Simulation summary

Gd2O3 (Ia-3) | rVV10 | net magnetic moment 0.00 μB/atom
rutile SnO2 (P4_2/mnm) | MS2 (remark: without LO-TO splitting) | highest zone-center phonon frequency 726 cm-1; vs measured: highest zone-centre phonon 779.2 cm⁻¹ (rutile, powder, Raman)
AuBe5-type ZrNi5 (F-43m) | DFT (LDA) | longitudinal speed of sound 6.30 km/s | transverse speed of sound 3.33 km/s | Debye temperature 489 K; vs measured: Debye temperature 485 K (AuBe5 type)
chalcopyrite CuAlS2 (I-42d) | vdW-DF3-opt2 | formation energy -0.89 eV/atom